According to DFT-PBEsol, a (100)-oriented tetragonal InPt2Pu2 surface in P4/mbm (7.6 Å thick film) (remark: not the ground state) has a work function φ of 3.2 eV.
At the DFT-r2SCAN level, a Vac_Hf× center (site 1 of 2) in monoclinic Zr4Hf3N7 in C2/m (calculated in a cell of 42 atoms) shows an average outward movement of the atoms coordinating the defect site of 0.107 Å and a maximum host-atom displacement of 0.114 Å.
According to r2SCAN+SOC, Sc2Pt3Sn in P-3m1 (remark: doubtful: it includes the strain energy of another functional's geometry) has a heat of formation of -1.0 eV/atom.
At the DD-r2SCANH level, a Vac_Zn× center (site 5 of 6) in trigonal ordered Mg0.25Zn0.75S in P3m1 (calculated in a cell of 48 atoms) (remark: doubtful: the moment doesn't fit the electron count, so bands are partly filled on this k-mesh) shows a theoretical widest band gap in the vicinity of the Fermi level of 3.045 eV, a theoretical HOMO-LUMO gap of 0.000 eV, a M_tot per cell of 1 μ_B and a largest local spin magnetic moment μ_spin of 0.433 μ_B. As measured, Mg0.25Zn0.75S (alloy, P63mc) has a band gap of 3.95 eV (film, 300 K, optical transmission).
At the DFT-r2SCAN level, monoclinic ordered Sn0.75Ge0.25C in Cm shows a theoretical bandgap of 0.0 eV.
At the DFT-r2SCAN level, monoclinic PtCoSi2 in P21 shows a heat of formation of -0.3 eV/atom.
At the DFT-HSE06 level, monoclinic CaK17Se18 in Cm shows a theoretical widest band gap in the vicinity of the Fermi level of 0.905 eV and a theoretical HOMO-LUMO gap of 0.000 eV.
At the vdW-DF level, a Vac_Ir× center (12-fold site) in hexagonal Ir2Mg in P63/mmc (Ir-rich case, periodic cell with 36 atoms) (remark: doubtful: it includes the strain energy of another functional's geometry) shows an E_form of 0.5 eV.
At the DFT-PBEsol level, a (010)-oriented orthorhombic Rh6Mg5Si surface in Cmmm (6.4 Å thick film) shows a surface energy γ of 1.7 J/m².
At the DFT-PBEsol level, a (10-10)-oriented hexagonal bismuth surface in P63/mmc (9.3 Å thick film) (remark: doubtful) shows an electronic DOS in a window of about ±0.2 eV centered on the Fermi energy of 0.265 states/eV per atom.
According to DFT-HSE06, tetragonal Ru3NbTaTi in P4mm has an electronic DOS in a window of about ±0.2 eV centered on the Fermi energy of 0.568 states/eV per atom.
According to optB88-vdW, a Vac_Rh× center in orthorhombic RhMg2Ca in Cmcm (calculated in a cell of 32 atoms) has an electronic DOS in a window of about ±0.4 eV centered on the Fermi energy of 0.494 states/eV per atom.
At the DFT-HSE06 level, a Mo_Sb center in trigonal PtSbSe in P3m1 (site fraction 1/9) shows a substitutional energy of 1.6 eV.
According to rVV10, monoclinic Mo2WS5Te in Cm has a wavenumber of the lowest-lying optical phonon at the Brillouin zone centre (negative if imaginary) of 93.54 cm-1.
According to optPBE-vdW, triclinic Pb6Te3SeBr4 in P1 (remark: doubtful) has a harmonic mean of the directional hole effective masses of 0.458 m_e.
At the HISS level, TaW5Mo3 in P-1 shows an electronic DOS in a window of about ±0.4 eV centered on the Fermi energy of 0.308 states/eV per atom.
At the PET-OMat-S (machine-learned potential) level, a Si_Al center (site 1 of 2) in monoclinic Al3In2Sc3N8 in P2/m (site fraction 1/6) shows a substitutional energy of 1.8 eV.
According to DFT-HSE06, cubic FeWV2 in Fm-3m has an electronic DOS in a window of about ±0.4 eV centered on the Fermi energy of 0.245 states/eV per atom.
According to DFT-PBEsol, a N_i× center in tetragonal CuRh3Sc4 in P4/mmm (32-atom supercell, referenced to the pure elements) (remark: doubtful) has an E_form of -2.1 eV.
At the DFT-r2SCAN level, a Hf_Zr center (14-fold site) in tetragonal Pt5Zr3 in P4/mmm (site fraction 1/12) shows a substitutional energy of -0.1 eV.
According to DFT-r2SCAN, Sn substituting for Si in Sr3Al2Si2 in Immm (5.56% Sn) has a unit-cell parameter a of 4.220 Å, a b-axis length of 4.863 Å, a c-axis lattice parameter of 19.22 Å, a doped-site bond distance d_avg, averaged over the 2 nearest neighbours of 2.690 Å and a ΔV_atom/V_atom of 0.763 %.
At the r2SCAN+rVV10 level, Sr2Pd4P3 in I-4m2 shows a heat of formation of -1.0 eV/atom.
According to DFT-r2SCAN, the (110) surface of MgHN in Ama2 (7.0 Å film) has a theoretical bandgap of 2.5 eV.
According to optB88-vdW, a Te_S center (next to 2 Sn and 1 Ta) in monoclinic Sn3TaS4Se4 in P2/m (site fraction 1/8) has an electronic DOS in a window of about ±0.4 eV centered on the Fermi energy of 0.213 states/eV per atom.
According to PET-OMAD-S+D3(BJ) (machine-learned potential), monoclinic GaIn3N2As2 in Cm has a heat of formation of -0.1 eV/atom.
According to r2SCAN+rVV10, a Rh_Fe× center in tetragonal Ni6RhFe in P4/mmm (calculated in a cell of 32 atoms) has an electronic DOS in a window of about ±0.4 eV centered on the Fermi energy of 0.982 states/eV per atom, a spin polarization near the Fermi level of -66.32 %, a M_tot per cell of 33.32 μ_B and a largest local spin magnetic moment μ_spin of 3.223 μ_B.
According to DFT-r2SCAN, a (100)-oriented α-yttrium fluorosulfide surface (9.3 Å thick film) has a surface energy γ of 0.9 J/m².
At the vdW-DF2 level, Ni substituting for Al (12-fold site) in Mn3Al10 in P63/mmc (1 in 20) shows an electronic DOS in a window of about ±0.4 eV centered on the Fermi energy of 0.513 states/eV per atom, a spin polarization near the Fermi level of 12.98 %, a M_tot per cell of 2.934 μ_B and a largest local spin magnetic moment μ_spin of 0.524 μ_B.
At the sX-LDA level, monoclinic RbH4VO2F4 in C2/c shows a theoretical HOMO-LUMO gap of 5.047 eV and a largest local spin magnetic moment μ_spin of 1.937 μ_B.
At the SevenNet-l3i5 (machine-learned potential) level, Pb substituting for Ti (site 1 of 2) in Ti6NbMoC4 in R3m (1 in 12) shows a substitutional energy of 3.3 eV.
According to SevenNet-0 (machine-learned potential), orthorhombic SnGePt2O8 in Immm has an elastic Debye temperature θ_D of 413.6 K.
According to DFT-PBEsol, a Te_Lu center in M'-lutetium tantalate (site fraction 1/4) has a M_tot per cell of 0.983 μ_B and a largest local spin magnetic moment μ_spin of 0.193 μ_B.